Simulation summary

PET-OMAD-S (machine-learned potential) gives zirconium germanate (space group #119) a second-order elastic constant C44 of 41.02 GPa, a ν_VRH of 0.360, a polycrystalline P-wave velocity of 7.024 km/s, a polycrystalline shear wave velocity of 3.283 km/s and a Debye temperature from elastic constants of 475.3 K.
When SiC (3C, F-43m) is measured, the Debye temperature is 1200 K (quoted as acoustic-phonon Debye temperature, approximate). When SiC (phase not stated) is measured, the Poisson's ratio is 0.19 (298 K), the longitudinal speed of sound is 12021 m/s (ceramic, direct sintered, density 3.147 g/cm3, ultrasonic) and the transverse speed of sound is 7.27 km/s. PET-MAD-S 1.6 (machine-learned potential) gives silicon carbide (space group #156) a second-order elastic constant C44 of 124.3 GPa, a ν_VRH of 0.176, a polycrystalline P-wave velocity of 11.54 km/s, a polycrystalline shear wave velocity of 7.237 km/s and a Debye temperature from elastic constants of 1080 K.
When ZrN (Fm-3m) is measured, the C44 is 138 GPa (295 K, neutron scattering), the Poisson's ratio is 0.25 and the Debye temperature is 515 K (calorimetric). AM05 predicts that rock-salt ZrN (space group Fm-3m) has a second-order elastic constant C44 of 124.4 GPa, a ν_VRH of 0.248, a polycrystalline P-wave velocity of 8.095 km/s, a polycrystalline shear wave velocity of 4.684 km/s and a Debye temperature from elastic constants of 680.4 K.
SevenNet-0 (machine-learned potential) predicts that InNaO (space group #123) has a second-order elastic constant C44 of 21.32 GPa, a ν_VRH of 0.250, a polycrystalline P-wave velocity of 3.982 km/s, a polycrystalline shear wave velocity of 2.300 km/s and a Debye temperature from elastic constants of 293.4 K.
When Cu2O (Pn-3m) is measured, the C44 is 12.1 GPa (pulse-echo), the Poisson's ratio is 0.453 (Cu2O type, 293 K, Hill average from single-crystal elastic constants, ultrasonic pulse), the longitudinal speed of sound is 4.5 km/s (single crystal) and the Debye temperature is 188 K (cuprite, 298 K). r2SCAN gives cuprite (cuprous oxide) a second-order elastic constant C44 of 4.62 GPa, a ν_VRH of 0.476, a polycrystalline P-wave velocity of 4.662 km/s, a polycrystalline shear wave velocity of 0.988 km/s and a Debye temperature from elastic constants of 143.4 K.
PET-OMAD-S (machine-learned potential) gives Zn4SSeTe2 (space group #156) a second-order elastic constant C44 of 21.26 GPa, a ν_VRH of 0.303, a polycrystalline P-wave velocity of 4.090 km/s, a polycrystalline shear wave velocity of 2.174 km/s and a Debye temperature from elastic constants of 249.6 K.
GFN1-xTB (tight binding) predicts that Sn3Si7 (space group R3m) has a second-order elastic constant C44 of 25.68 GPa.
PET-MAD-S 1.6 (machine-learned potential) predicts that Li2Ca4AgCd (space group #166) has a second-order elastic constant C44 of 15.20 GPa.
Measurements on Au (Fm-3m) find a C44 of 42 GPa (fcc). PBE gives gold a second-order elastic constant C44 of 26.05 GPa.
PET-OMAD-S (machine-learned potential) gives TiSiC2 (space group #160) a second-order elastic constant C44 of 35.50 GPa.
Experiment gives Ir (Fm-3m) a C44 of 256 GPa (fcc, 298 K), a Poisson's ratio of 0.26, a longitudinal speed of sound of 5.38 km/s (298 K), a transverse speed of sound of 3.29 km/s (polycrystal) and a Debye temperature of 425 K (fcc, 0 K). PBE predicts that iridium has a second-order elastic constant C44 of 255.5 GPa, a ν_VRH of 0.246, a polycrystalline P-wave velocity of 5.310 km/s, a polycrystalline shear wave velocity of 3.083 km/s and a Debye temperature from elastic constants of 417.3 K.
Experimentally, Ag (Fm-3m) has a C44 of 46 GPa (fcc, single crystal). PBE gives Ag (space group Fm-3m) a second-order elastic constant C44 of 41.19 GPa.
CHGNet 0.3.0 (machine-learned potential) predicts that CaZnO2 (space group #156) (P = 0.5 GPa) has a second-order elastic constant C44 of 20.84 GPa, a ν_VRH of 0.388, a polycrystalline P-wave velocity of 5.801 km/s, a polycrystalline shear wave velocity of 2.484 km/s and a Debye temperature from elastic constants of 338.1 K.
PET-MAD-S 1.6 (machine-learned potential) gives Ti3Ta3Al2C4 (space group #164) a second-order elastic constant C44 of 146.0 GPa.
PBE gives ZrCd3 (space group #221) a second-order elastic constant C44 of 51.03 GPa, a ν_VRH of 0.319, a polycrystalline P-wave velocity of 3.807 km/s, a polycrystalline shear wave velocity of 1.961 km/s and a Debye temperature from elastic constants of 234.7 K.
SevenNet-l3i5+D3(BJ) (machine-learned potential) predicts that Ge5HfN8 (space group #166) has a second-order elastic constant C44 of 118.0 GPa.
MACE-MPA-0 (machine-learned potential) gives Ga3Al3N2As4 (space group #156) a second-order elastic constant C44 of 31.86 GPa.
PET-OMat-S (machine-learned potential) predicts that Y2GeMoS8 (space group I-4m2) has a second-order elastic constant C44 of 22.34 GPa.
In the lab, Sc (P63/mmc) shows a longitudinal speed of sound of 5.57 km/s (polycrystal, transducer transit time), a transverse speed of sound of 3.07 km/s (polycrystal, transducer transit time) and a Debye temperature of 346.1 K (calorimetric, low-temperature heat capacity). In the lab, Sc (hcp, α, P63/mmc) shows a Poisson's ratio of 0.279 (298 K). PBEsol predicts that scandium (space group #225) has a second-order elastic constant C44 of 35.03 GPa, a ν_VRH of 0.302, a polycrystalline P-wave velocity of 5.249 km/s, a polycrystalline shear wave velocity of 2.797 km/s and a Debye temperature from elastic constants of 324.5 K.
PET-OMAD-S (machine-learned potential) gives RuWN2 (space group R-3m) a second-order elastic constant C44 of 106.5 GPa, a ν_VRH of 0.388, a polycrystalline P-wave velocity of 5.794 km/s, a polycrystalline shear wave velocity of 2.475 km/s and a Debye temperature from elastic constants of 390.4 K.
PET-MAD-S 1.6 (machine-learned potential) gives MgZn3Sb2S (space group #123) a second-order elastic constant C44 of 21.79 GPa, a ν_VRH of 0.327, a polycrystalline P-wave velocity of 4.039 km/s, a polycrystalline shear wave velocity of 2.049 km/s and a Debye temperature from elastic constants of 237.8 K.
Experiment gives Ti (P63/mmc) a Poisson's ratio of 0.321 (293 K), a longitudinal speed of sound of 6130 m/s, or 6.13 km/s (293 K) and a transverse speed of sound of 3.125 km/s (polycrystal, 295 K). Experiment gives Ti (α, A3, P63/mmc) a Debye temperature of 415 K. r2SCAN gives face-centered cubic titanium a second-order elastic constant C44 of 65.68 GPa, a ν_VRH of 0.340, a polycrystalline P-wave velocity of 6.012 km/s, a polycrystalline shear wave velocity of 2.958 km/s and a Debye temperature from elastic constants of 381.5 K.
r2SCAN predicts that Ni2ZnSi (space group #225) has a second-order elastic constant C44 of 98.46 GPa and a ν_VRH of 0.378.
PET-MAD-S 1.6 (machine-learned potential) gives ZnSiPAs (space group #160) a second-order elastic constant C44 of 40.11 GPa, a ν_VRH of 0.271, a polycrystalline P-wave velocity of 5.522 km/s, a polycrystalline shear wave velocity of 3.095 km/s and a Debye temperature from elastic constants of 375.3 K.
SevenNet-0 (machine-learned potential) gives Hf3Au4 (space group #148) a second-order elastic constant C44 of 16.90 GPa, a ν_VRH of 0.441, a polycrystalline P-wave velocity of 3.315 km/s, a polycrystalline shear wave velocity of 1.077 km/s and a Debye temperature from elastic constants of 135.7 K.
LDA predicts that GeSSe (space group #156) has a second-order elastic constant C44 of 14.10 GPa.
GFN1-xTB (tight binding) gives Al4P2AsSb (space group #160) a second-order elastic constant C44 of 7.04 GPa, a ν_VRH of 0.390, a Vickers hardness H_V from an empirical formula of 2.485 GPa, a polycrystalline P-wave velocity of 5.163 km/s, a polycrystalline shear wave velocity of 2.191 km/s and a Debye temperature from elastic constants of 262.4 K.
In experiments on Al2Au (Fm-3m), the Debye temperature is 297 K (CaF2 type, calorimetric, from 1.4-4.2 K heat capacity, low-temperature calorimetry). PBE predicts that purple plague (Al2Au) (space group Fm-3m) has a second-order elastic constant C44 of 49.25 GPa, a ν_VRH of 0.338, a polycrystalline P-wave velocity of 4.565 km/s, a polycrystalline shear wave velocity of 2.260 km/s and a Debye temperature from elastic constants of 285.0 K.
SevenNet-0 (machine-learned potential) predicts that VTaNb2N4 (space group #123) has a second-order elastic constant C44 of 7.05 GPa and a ν_VRH of 0.421.
MACE-MPA-0 (machine-learned potential) gives MnNi4 (space group #166) a second-order elastic constant C44 of 70.87 GPa, a ν_VRH of 0.298, a polycrystalline P-wave velocity of 5.622 km/s, a polycrystalline shear wave velocity of 3.016 km/s and a Debye temperature from elastic constants of 449.6 K.
PET-MAD-S 1.6 (machine-learned potential) predicts that Ge3S2Se (space group #164) has a second-order elastic constant C44 of 55.77 GPa, a ν_VRH of 0.239, a polycrystalline P-wave velocity of 4.675 km/s, a polycrystalline shear wave velocity of 2.739 km/s and a Debye temperature from elastic constants of 329.1 K.
PET-OMat-S (machine-learned potential) gives Fe4Co3Ni (space group #123) a second-order elastic constant C44 of 110.9 GPa.